At the HSE06 hybrid DFT level, antiperovskite Co3ZnC shows a net spin moment of 1.13 μB per atom.
According to BEEF-vdW, Sr3SSe2 (P-3m1, #164) (at 0.5 GPa) has an average volume per atom of 30.3 A^3/atom.
According to r2SCAN meta-GGA, VCdI4 (C2/m) (remark: doubtful: it includes the strain energy of another functional's geometry) has a ΔHf of -0.95 eV per atom.
At the HSE06 hybrid DFT level, MgCdHg2S4 (Cm, #8) shows a calculated energy band gap of 1.42 eV.
At the HSE06+D3(BJ) level, Pt3SSe2Te3 (P3m1, #156) (+2% uniaxial strain parallel to [1-100]) shows an E_strained − E_unstrained of 3.814 meV atom⁻¹ and an axial stress under uniaxial loading (tensile positive) of 2.971 GPa.
According to HSE06 hybrid DFT, BaSrO4 (Amm2, #38) (remark: doubtful: the cell and its end members may not have kept one structure) has a SrO2–BaO2 mixing energy (Cmcm endmembers as reference) of 29.40 meV atom⁻¹.
At the r2SCAN meta-GGA level, InGa6As5Sb2 (Imm2, #44) (at 1.5 GPa) shows a lowest optical phonon frequency at Γ (imaginary shown as negative) of 33.48 cm⁻¹.
In experiments on NbCr2 (Fd-3m), the volume is 14.13 Å³/atom (diffraction). At the DFT-LDA level, C15 NbCr2 (Fd-3m, #227) shows an average volume per atom of 13.2 A^3/atom.
At the r2SCAN meta-GGA level, RbKLi2Se2 (P4mm, #99) (-1.5% (110) biaxial strain) shows a lattice parameter along the a axis of 4.534 Å, a unit cell dimension c of 7.292 Å, a mass density of 3.283 g/cc, a nearest-neighbor distance averaged over all atoms of 2.876 Å, a shortest Rb nearest-neighbour distance of 3.382 Å and a longest Rb–X distance (X = first-shell neighbor) of 3.446 Å.
At the DFT-LDA level, YAg2Ga2 (Fmmm, #69) shows an electronic density of states near the Fermi level (within about 0.4 eV) of 0.519 states/eV per atom.
According to OFR2, V2Ru3In (P4/mmm, #123) has a ΔHf of -0.26 eV per atom.
According to r2SCAN+rVV10, Hf2ZrTi3N6 (C2/m, #12) has an average volume per atom of 10.6 A^3/atom.
At the HSE06 hybrid DFT level, Cd5ZnSSe5 (R3) (-1% biaxial strain in the (0001) plane) shows a calculated energy band gap of 1.75 eV.
When unstrained Ni0.75Pd0.25 (alloy, Fm-3m) is measured, the saturation moment per atom is 0.59 μB. According to r2SCAN meta-GGA, Ni3Pd (Pm-3m) (on the lattice of Ni3Fe) has a net spin moment of 0.65 μB per atom.
At the r2SCAN meta-GGA level, Mg3In (P63/mmc) shows a mass density of 3.511 g/cc, a nearest-neighbor distance averaged over all atoms of 3.148 Å, a lattice parameter along the a axis of 6.299 Å, a unit cell dimension c of 5.169 Å and an average distance from the Mg site to its 12 nearest neighbors of 3.155 Å.
According to HSE06 hybrid DFT, α-NiS (remark: doubtful) has a Fermi-surface average of vF of 4.150 10⁵ m/s.